{"formula": "CuNbO3", "sg": "R-3c, no. 167", "case": "ε_[11-20] = -3%, uniaxial", "xc": "DFT (PBE)", "cell volume per atom [Å3/atom]": 11.2, "lab value": "unstrained CuNbO3 (C2/m): volume 13.54 Å³/atom (diffraction)"}
{"formula": "HfSSe", "sg": "P3m1, no. 156", "xc": "MACE-MPA-0+D3(BJ) (machine-learned potential)", "cell volume per atom [Å3/atom]": 22.7}
{"formula": "gray As", "xc": "PW91", "cell volume per atom [Å3/atom]": 22.6, "lab value": "volume 21.33 Å³/atom (78 K, diffraction)"}
{"formula": "CsO3Cl", "sg": "Pmn21", "case": "+1.5% biaxial strain in the (100) plane", "xc": "PET-OMAD-S+D3(BJ) (machine-learned potential)", "cell volume per atom [Å3/atom]": 18.5, "lab value": "unstrained CsO3Cl (R3m): volume 19.67 Å³/atom (298 K, diffraction)"}
{"formula": "TiRuV4W2O20", "sg": "Pm, no. 6", "case": "ε_[001] = -1.2%, uniaxial", "xc": "DFT (PBE)", "cell volume per atom [Å3/atom]": 15.8}
{"formula": "Zr2GeSiO8", "sg": "I-4", "case": "-1% uniaxial strain along [100]", "xc": "PET-OMAD-S (machine-learned potential)", "cell volume per atom [Å3/atom]": 10.1}
{"formula": "SrCaTi2O6", "sg": "I4mm, no. 107", "xc": "MACE-MPA-0 (machine-learned potential)", "cell volume per atom [Å3/atom]": 12.3}
{"formula": "In2GaAlO6", "sg": "Cm, no. 8", "xc": "MACE-MPA-0 (machine-learned potential)", "cell volume per atom [Å3/atom]": 12.5}
{"formula": "LaIr5", "sg": "P6/mmm, no. 191", "xc": "vdW-DF-C09", "cell volume per atom [Å3/atom]": 17.5, "lab value": "volume 17.68 Å³/atom (diffraction)"}
{"formula": "tetragonal PbTiO3", "case": "ε_[110] = +3%, uniaxial", "xc": "MACE-MPA-0 (machine-learned potential)", "cell volume per atom [Å3/atom]": 14.5, "lab value": "unstrained PbTiO3 (P4mm): volume 12.63 Å³/atom (diffraction)"}
{"formula": "Sr2ZrSnO6", "sg": "I4/m, no. 87", "case": "+0.75% equibiaxial strain in (001)", "xc": "rigid-ion Morse (force field)", "cell volume per atom [Å3/atom]": 13.9}
{"formula": "SrHg", "sg": "Pm-3m, no. 221", "xc": "DFT (PBE)", "cell volume per atom [Å3/atom]": 32.3, "lab value": "volume 30.16 Å³/atom (diffraction)"}
{"formula": "MnFe2PtCo8", "sg": "Pmm2, no. 25", "xc": "PET-OMat-S (machine-learned potential)", "cell volume per atom [Å3/atom]": 11.5}
{"formula": "ZrTi3N4", "sg": "C2/m", "xc": "DFT (PBE)", "cell volume per atom [Å3/atom]": 10.3}
{"formula": "fcc Fe", "sg": "Fm-3m, no. 225", "xc": "DFT (PBE)", "cell volume per atom [Å3/atom]": 12.2, "lab value": "volume 11.89 Å³/atom (diffraction)"}
{"formula": "ScAlB2N4", "sg": "R3m", "xc": "DFT (PBEsol)", "cell volume per atom [Å3/atom]": 8.9}